Calculated properties

CrRuFe2P4 [Pm, monoclinic] was studied in MACE-MPA-0 (machine-learned potential), where its enthalpy of formation equals -0.5 eV atom⁻¹.

Li2CdSiS2Se2 [Cc] was studied in GGA-PBEsol, where its orientationally averaged effective hole mass (harmonic average) equals 0.826 m₀, its optical transition energy (median) equals 5.873 eV and its total energy with respect to the Fmm2-ordered phase equals -1.785 meV atom⁻¹.

Within LDA, Ga2AlB3N6 [P-62m] (remark: doubtful: it includes the strain energy of another functional's geometry) is found to have an enthalpy of formation of -0.1 eV atom⁻¹.

Within PET-OMat-S (machine-learned potential), Mg4Sn3GeAs8 [P1] (-1% uniaxial strain along [001]) is found to have a cell volume per atom of 28 Å³/atom.

Within r²SCAN, Ga2AlN2As [P3m1, trigonal] (on the lattice of Ga2AlN2P) is found to have an average nearest-neighbor distance of 2.006 angstrom and a mean As-site bond distance (CN = 4) of 2.302 angstrom.

Within GGA-PBEsol, CsRbMgH4 [Cmcm, orthorhombic] is found to have an orientationally averaged effective hole mass (harmonic average) of 1.126 m₀, a Voigt–Reuss–Hill shear modulus of 13.59 GPa, a polycrystalline Young's modulus (Hill) of 32.89 GPa, a ν_VRH of 0.210 and a speed of sound (longitudinal, polycrystalline) of 3.369 km s⁻¹.

C3H20N4O10 [Fmm2, orthorhombic] (at 3 GPa) was studied in PBEsol+D3, where its electron band mass equals 1.74 m₀.

GaAl6NP6 [Cm, monoclinic] was studied in r²SCAN, where its electron band mass equals 0.56 m₀.

Sr2LuInTe4 [P2/m, monoclinic] (on the lattice of Sr2LaInTe4) was studied in r²SCAN, where its bulk modulus B equals 27 GPa.

Within r²SCAN, Cs2NaVClF5 [I4mm, tetragonal] (no spin) (remark: doubtful: it includes the strain energy of another functional's geometry) is found to have an energy relative to the ferromagnetically initialized configuration of 1798 meV per V atom.

Within r²SCAN, Pt5Ag4 [I4/mmm, tetragonal] is found to have a crystallographic density Dx of 16.21 g/cm³, an average nearest-neighbor distance of 2.810 angstrom, a unit-cell parameter a of 8.569 angstrom, a c lattice constant of 3.925 angstrom and a mean Pt-site bond distance (CN = 12) of 2.826 angstrom.

Within optB86b-vdW, V6Cr2Mo3In [Immm, orthorhombic] is found to have a D(E) averaged from about 0.4 eV below to about 0.4 eV above EF of 0.848 states/eV per atom.

Within r²SCAN, TiSi2-type RuAl2 is found to have a longest Ru–neighbour distance in the first coordination sphere of 2.720 angstrom.

Ca3Ga2O6 [I4/mmm, tetragonal] was studied in LDA, where its electron band mass equals 0.38 m₀.

BeP2 [P21/c] (+1% biaxial strain in the (010) plane) was studied in HSE, where its cell volume per atom equals 16 Å³/atom.

Within HSE, Ca4ZnO5 [I4] (+1.5% biaxial strain in the (001) plane) is found to have a computed smallest valence-to-conduction band gap at the same k-point of 4.633 eV, an E_strain of 4.162 meV atom⁻¹ and an average in-plane stress (tensile positive) of 3.510 GPa.

Experimentally, SiSe2 (Ibam) has a volume of 28.25 Å³/atom (diffraction). Within r²SCAN+D3(BJ), silicon diselenide [P2_1/c, monoclinic] is found to have a cell volume per atom of 27 Å³/atom.

SrRh2Si2 [I4/mmm, tetragonal] was studied in PET-OMat-S (machine-learned potential), where its enthalpy of formation equals -0.9 eV atom⁻¹.

H4Hg2N2BrCl [Pmm2, orthorhombic] (+2.4% biaxial strain in the (001) plane, other dimensions held) was studied in HSE, where its computed energy gap equals 3.4 eV.

Within PET-OMAD-S (machine-learned potential), La4SnTe4 [C2/m, monoclinic] is found to have a bulk modulus B of 36 GPa.

Sr2AuZn [P21/m] (+1.5% biaxial strain in the (001) plane, other dimensions held) was studied in BEEF-vdW, where its D(E) averaged from about 0.2 eV below to about 0.2 eV above EF equals 0.692 states/eV per atom.

Ag2CdSiSe3Te [Cm, monoclinic] was studied in GGA-PBEsol, where its cell volume per atom equals 26 Å³/atom.

Within LDA, TiPdAu [I4mm, tetragonal] (remark: doubtful: it includes the strain energy of another functional's geometry) is found to have an enthalpy of formation of -0.6 eV atom⁻¹.

Within optB88-vdW, BaLaFeO4 [I4mm, tetragonal] is found to have a D(E) averaged from about 0.2 eV below to about 0.2 eV above EF of 0.469 states/eV per atom, a spin polarization P close to the Fermi level of -58.40 % and a highest spin magnetic moment among all atomic sites of 3.238 μB.